vdW-DF2 run on tetragonal CuO2Sn (space group P4mm) finished: average DOS within approximately ±0.2 eV of the Fermi level = 0.410 states/eV per atom, avg. Fermi velocity vF = 3.314 10⁵ m/s
GGA-PBEsol run on trigonal CaP2Zn2 (space group P-3m1), -1.5% biaxial strain in the (10-10) plane finished: atomic volume = 18.1 Å³/atom; vs experiment: unstrained CaP2Zn2 (P-3m1): volume = 19.31 Å³/atom (diffraction)